crystal & space group & case & functional & remark & result & experiment \\
\hline
AgInGa₄TeS₃Se₄ & Cm & - & hybrid DFT (HSE06) & - & mean nearest-neighbour (NN) distance of sulfur for a coordination number of 3 2.416 Å; mean nearest-neighbour (NN) distance of tellurium for a coordination number of 3 2.696 Å & - \\
D019 Fe₃Ga & - & - & hybrid DFT (HSE06) & - & density of states within about 0.2 eV of the Fermi energy 0.392 states/eV per atom; degree of spin polarisation around EF -29.25 %; max. atomic spin moment ms 3.088 μB & Fe3Ga (Fm-3m): ordered moment 1.5 μB (for Fe, 298 K, site A) \\
In₄Ga₂Sb₃As₃ & P3m1 & - & DFT (r2SCAN) & - & mean atomic volume 29.8 Å3/atom & - \\
intermetallic Mo₂RuAl & Immm & - & DFT (r2SCAN) & - & electron-phonon coupling constant λ 0.374; electron mean free path at 300 K 9.797 nm & - \\
TaV₂C₂ (tantalum vanadium carbide) & R3̄m & - & DFT (PBEsol) & - & lowest ω_opt(Γ) (< 0 if imaginary) 170.4 1/cm & - \\
In₃Al₂N₃Sb₂ & R3m & - & DFT (PBEsol) & without LO-TO splitting & maximum zone-center phonon frequency (no LO-TO splitting) 764 1/cm & - \\
BaLa2HfO6 & R3 & on the lattice of SrLa2HfO6 & DFT (r2SCAN) & - & lowest ω_opt(Γ) (< 0 if imaginary) 98.61 1/cm; mean electronic dielectric constant ε∞ 4.153; polarization-averaged long-wavelength refractive index 2.038; Δn (ne − no) -0.063 & - \\
SrPd₂SiP & I4mm & - & MS1 & - & density of states within about 0.2 eV of the Fermi energy 0.430 states/eV per atom & - \\
SbBP₂ & P3m1 & - & HSEsol & - & lowest ω_opt(Γ) (< 0 if imaginary) -40.39 1/cm & - \\
Ca₃STe₂ & P3̄m1 & on the lattice of Sr3STe2 & DFT (r2SCAN) & - & mean nearest-neighbor separation 3.216 Å; mean Ca-site bond distance (CN = 6) 3.247 Å & - \\
RbSbF6 & Fm-3m & - & DFT (r2SCAN) & - & formation energy from the elements -2.79 eV per atom & - \\
HgTl₂PbBr₄ (mercury thallium lead bromide) & C2/m & - & PBEsol+D3(BJ) & - & orientationally averaged effective hole mass (harmonic average) 0.507 m0 & - \\
GeSn₂Se₆ & C2/m & - & hybrid DFT (HSE06) & - & calculated E_gap 0.87 eV & - \\
ZnGeAs2 & R3m & - & PET-OMat-S (machine-learned potential) & metallic, and in good metals electrons carry most of the heat; the lattice part leaves out scattering by electrons, so may be too high & isotropic average of the lattice thermal conductivity tensor at 300 K 10.26 W/m-K; κL perpendicular to c at 300 K 11.73 W/m-K; κph ∥ c at 300 K 7.318 W/m-K; directionally averaged lattice thermal conductivity at 300 K without isotope scattering 10.51 W/m-K & ZnGeAs2 (I-42d): thermal conductivity 11 W/(m K) (300 K), thermal conductivity 11.3 W/(m K) (298 K); ZnGeAs2 (chalcopyrite, I-42d): thermal conductivity 0.114 W/(cm K) \\
YZrPt & P4/nmm & - & hybrid DFT (HSE06) & - & mean atomic volume 24.2 Å3/atom & - \\
HfPtSi (hafnium platinum silicide) & F4̄3m & - & AM05 & - & calculated E_gap 1.31 eV & - \\
CaPd₂SiAs & I4mm & - & PET-OMat-S (machine-learned potential) & - & K0 97 GPa & - \\
nickel dioxide & P6₃mc & -1.5% biaxial strain in the (0001) plane & vdW-DF-cx & doubtful: it relaxed to a cell whose proportions differ from the given one's by over 8% & strain energy per atom 5.343 meV atom⁻¹; avg. in-plane stress (+ = tension) -6.190 GPa & - \\
YHfInGa & F-43m & - & SOGGA & without LO-TO splitting & maximum zone-center phonon frequency (no LO-TO splitting) 177 1/cm & - \\
Ta4W & R-3m & -1.5% uniaxial strain along [11-20] & AM05 & - & density of states within about 0.2 eV of the Fermi energy 1.075 states/eV per atom & - \\
Zr₄CN₃ & Pmmm & - & DFT (r2SCAN) & - & K0 255 GPa & - \\
Na2LiMoF6 & Fm-3m & - & PET-OMat-S (machine-learned potential) & - & mean atomic volume 13.4 Å3/atom & - \\
half-Heusler HfIrSb & - & - & DFT (PBEsol) & - & lowest ω_opt(Γ) (< 0 if imaginary) 163.4 1/cm; Δn (ne − no) 0.000 & - \\
SrTaP2O8 & C2/m & - & DFT (PBEsol) & - & a-axis lattice constant 8.240 Å; b-axis length 5.323 Å; cell parameter along the c axis 7.403 Å; density ρ 4.696 g/cm^3; mean nearest-neighbor separation 1.660 Å; conventional unit cell angle β 92.84 ° & - \\